Computed values

DFT (PBE) run on rhombohedral BaTiO3 [R3m], -2% uniaxial strain along [0001] finished: atomic volume = 13.3 Å³/atom; vs expt.: unstrained BaTiO3 (R3m): volume = 12.83 Å³/atom (diffraction)
MACE-MPA-0 (machine-learned potential) run on BCuS2 [I-42d] finished: atomic volume = 14.3 Å³/atom
rev-vdW-DF2 run on TaTe4W [P-6m2] finished: density of states within about 0.2 eV of the Fermi energy = 0.545 states/eV per atom
DFT (PBEsol) run on Al2LiRh [Fm-3m] finished: bulk modulus B0 = 129 GPa
mBJ run on InO3Sc [P6_3/mmc] finished: reciprocal of the direction-averaged inverse hole effective mass = 1.628 m_e
HSE06 hybrid DFT run on HfO6Pb2Ti [P4mm] finished: calculated minimum vertical band gap = 4.010 eV
r2SCAN meta-GGA run on Ba3O9SrTa2 [P6_3/mmc] finished: formation energy from the elements = -3.29 eV/atom
LDA (VWN)+SOC run on delta-AuSn, at 4 gigapascals finished: density of states within about 0.2 eV of the Fermi energy = 0.311 states/eV per atom, mean Fermi speed = 10.99 10⁵ m/s
HSE06 hybrid DFT run on TiBr3, sheet, on the lattice of TiCl3 finished: maximum atom-resolved spin moment = 0.923 Bohr magnetons
DFT-LDA run on HfMn2O6Ti [R3], (0001) plane strained biaxially by +0.5% finished: cell parameter a = 5.152 Å, c-axis lattice parameter = 13.89 Å, D_calc = 6.745 g/cm^3, average nearest-neighbour interatomic distance = 1.973 Å, minimum distance from O to its nearest neighbors = 1.914 Å, maximum first-shell bond length around oxygen = 2.228 Å
DFT-LDA run on GaNbO6Sr2 [P4/mmm] finished: reciprocal of the direction-averaged inverse hole effective mass = 1.287 m_e
HSE06@PBE run on Ba2I2O [Cmmm], uniaxially strained by +2% along [010] finished: calculated band-gap energy = 3.56 eV
PET-MAD-S 1.6 (machine-learned potential) run on BrHg4PTe2 [Pmm2] finished: lowest ω_opt(Γ) (< 0 if imaginary) = 13.36 cm⁻¹
DFT (PBE) run on MoN2Ti [P3m1], (0001) plane strained biaxially by -1.2% finished: cell parameter a = 2.854 Å, c-axis lattice parameter = 22.17 Å, D_calc = 7.297 g/cm^3, average nearest-neighbour interatomic distance = 2.144 Å, minimum distance from Mo to its nearest neighbors = 2.175 Å, maximum first-shell bond length around molybdenum = 2.190 Å
HSEsol run on O2Ti [P3_121], constrained to the GeO2 lattice finished: calculated band-gap energy = 5.12 eV; vs expt.: unstrained O2Ti (phase not stated): band gap = 3.2 eV (bulk)
PBE+D3(BJ) run on nevskite (BiSe) [P-3m1] finished: formation energy from the elements = -0.33 eV/atom; vs expt.: formation enthalpy = -44 kJ/mol, or -0.228 eV/atom (298.15 K, solution calorimetry)